First-principles data

TiW2Si2C5 (space group R3m, No. 160), uniaxial ε_[0001] = +3%, ε_⊥ = 0 by PET-MAD-S 1.6 (machine-learned potential) (remark: without LO-TO splitting) -> highest Γ-point phonon frequency 740 cm-1
ZrMg3 (space group P4/mmm, No. 123) by r2SCAN -> phonon-limited basal-plane resistivity at 300 K 11.46 μΩ·cm, 300 K lattice-scattering resistivity along c 35.73 μΩ·cm, λ_ep 0.293, 300 K electron mean free path 11.53 nm
SrK2SiO4 (space group I-42m, No. 121) by SOGGA11 -> E_form -1.98 eV per atom
Sc4La3BiO12 (space group P1), +2% biaxial strain in the (001) plane, other dimensions held by HSE06 -> calculated E_gap 4.72 eV
AlGa2YN4 (space group Pmm2, No. 25), in the unit cell of ScGa2AlN4 by PBEsol -> lowest q = 0 optical phonon frequency ν_opt (minus sign if imaginary) 101.2 cm-1, average high-frequency dielectric constant 6.235, directionally averaged long-wavelength refractive index 2.497
Ag2La (space group I4/mmm, No. 139) by HSE06 -> V/N 24.6 A^3/atom
SnCu2MgSSe3 (space group Cm, No. 8) by PBEsol (remark: without LO-TO splitting) -> highest Γ-point phonon frequency 331 cm-1
V2Ca2O7 (space group P-1, No. 2), +2% (001) biaxial strain, out-of-plane dimension fixed by PBEsol -> ε_s 18.6
LiCd2AlSe4 (space group I-4), at 2 GPa by r2SCAN -> lattice parameter a 5.819 Å, c 11.67 Å, crystal density 4.831 g/cm^3, mean NN distance 2.453 Å, shortest Se–X distance (X in the first shell) 2.379 Å, maximum distance from Se to its first-shell neighbors 2.639 Å
Na2KPO3S (space group Cm, No. 8), biaxial ε_∥ = -1%, (001) plane by HSE06 -> calculated lowest direct bandgap 5.750 eV
Cu2SiO4 (space group I-42d, No. 122) by HSE06 -> V/N 11.3 A^3/atom
ferroelectric orthorhombic HfO2, uniaxial strain ε = -1.5% along [001] by G0W0+BSE -> binding energy of the first direct exciton 0.550 eV, real part of the complex refractive index at 589 nm with excitonic effects 2.239 [lab value: unstrained HfO2 (phase not stated): refractive index = 1.95 (infrared)]
InCuPt2 (space group I4/mmm, No. 139) by optB86b-vdW -> density of electronic states g(E) within roughly 0.2 eV on either side of the Fermi level 0.281 states/eV per atom, Fermi-surface average of v_F 9.533 10⁵ m/s
MgTe (space group R3m, No. 160), biaxial ε_∥ = +0.5%, (0001) plane by mBEEF -> calculated lowest direct bandgap 3.377 eV [lab value: unstrained MgTe (F-43m): band gap = 3.5 eV (quoted in the Experimental column of Table 1)]
ordered Mg0.25Zn0.75O (space group Cmmm, No. 65), uniaxial strain ε = -2.4% along [100] by HSE06 -> calculated E_gap 3.17 eV [lab value: Mg0.25Zn0.75O (alloy, P63mc): band gap = 3.83 eV (film, optical absorption)]
GaCu2TiLa (space group I-4m2, No. 119) by vdW-DF-cx -> density of electronic states g(E) within roughly 0.2 eV on either side of the Fermi level 0.859 states/eV per atom
InNi2Pd (space group P4/mmm, No. 123) by HSE03 (remark: doubtful: it relaxed to a cell whose proportions differ from the given one's by over 8%) -> lowest q = 0 optical phonon frequency ν_opt (minus sign if imaginary) 106.0 cm-1
Ag3AuCa (space group I4mm, No. 107) by PET-OMat-S (machine-learned potential) -> lowest q = 0 optical phonon frequency ν_opt (minus sign if imaginary) 65.76 cm-1
ordered In0.25Ga0.75As0.75P0.25 (space group Pm, No. 6) by PBEsol -> E_form -0.28 eV per atom
Pd2AgAu (space group P2/m) by r2SCAN+rVV10 -> density of electronic states g(E) within roughly 0.4 eV on either side of the Fermi level 0.598 states/eV per atom
SnNiAu (space group P4/nmm, No. 129) by LDA -> density of electronic states g(E) within roughly 0.2 eV on either side of the Fermi level 0.618 states/eV per atom
ordered Hg0.5Zn0.5S0.75Se0.25 (space group P3m1, No. 156) by mBJ -> calculated E_gap 0.94 eV
Sc8In2AlGa (space group Imm2) by PET-MAD-S 1.6 (machine-learned potential) -> aggregate shear-wave velocity V_S 3.036 km/s, Debye temperature (elastic) 358.3 K
Hf2ZrTiO8 (space group Cmm2) by DD-RSH-CAM -> calculated lowest direct bandgap 5.542 eV
SnY2CaN (space group P4/mmm, No. 123) by HSE06 -> density of electronic states g(E) within roughly 0.2 eV on either side of the Fermi level 0.342 states/eV per atom
Au2Ag2Sr (space group I4/mmm, No. 139) by r2SCAN -> electrical resistivity at 300 K 13.3 μΩ·cm
Li2MgGeTe4 (space group I-4), -1% biaxial strain in the (001) plane by HSE06 -> calculated E_gap 1.93 eV
NaGeO6I (space group P312, No. 149), biaxial ε_∥ = -1%, (0001) plane by HSE06 -> V/N 12.5 A^3/atom
Ba6Se3TeS2 (space group C2/m) by v2-sregTM -> calculated E_gap 1.97 eV
VHf3C4 (space group Pm-3m, No. 221) by HSE03 -> density of electronic states g(E) within roughly 0.2 eV on either side of the Fermi level 0.253 states/eV per atom
SrHOI (space group P6_3mc, No. 186), external pressure of 1.5 GPa by PBEsol -> lowest q = 0 optical phonon frequency ν_opt (minus sign if imaginary) 29.23 cm-1, average high-frequency dielectric constant 3.706, directionally averaged long-wavelength refractive index 1.925, birefringence (n_e − n_o) -0.021
ordered HfTa0.5Nb0.5C2 (space group P2/m, No. 10), in the unit cell of Ti2TaNbC4 by r2SCAN+SOC -> density of electronic states g(E) within roughly 0.2 eV on either side of the Fermi level 0.258 states/eV per atom